Computed values

- wurtzite GaSb (P63mc), at 2 GPa: PBEsol atomic volume 27.5 A^3/atom
- Sr2PtPd3As4 (Cm), -2.4% biaxial strain in the (001) plane: PET-MAD-S 1.6 (machine-learned potential) atomic volume 19.8 A^3/atom
- GeC5Si2 (Cm): PBE atomic volume 9.6 A^3/atom
- AuCu3In2 (P-6m2): PBEsol atomic volume 16.1 A^3/atom
- Ni2Ge (P63/mmc): PBEsol atomic volume 11.4 A^3/atom
- Cs3RbPt2Cl12 (P-4m2): PET-MAD-S 1.6 (machine-learned potential) atomic volume 30.0 A^3/atom
- antifluorite magnesium plumbide, at a pressure of 4 GPa: PET-OMat-S (machine-learned potential) atomic volume 25.0 A^3/atom [measured: Mg2Pb (Fm-3m) at ambient pressure: volume = 26.62 Å³/atom (diffraction)]
- TaNbV2O10 (Amm2), (001) in-plane biaxial strain of +2%: SevenNet-l3i5+D3(BJ) (machine-learned potential) atomic volume 16.4 A^3/atom
- AgCuSe (copper silver selenide) (Cmcm): PBEsol atomic volume 19.2 A^3/atom [measured: AgCuSe (Pmmn): volume = 17.57 Å³/atom (diffraction)]
- Ti3V3Al2C4 (P-3m1): PBE atomic volume 11.8 A^3/atom
- Mn2AlB2 MAB phase (Cmmm): PBE atomic volume 9.1 A^3/atom [measured: volume = 9.35 Å³/atom (diffraction)]
- CaBe2Ge2-type SrPd2Sb2: PBE atomic volume 24.0 A^3/atom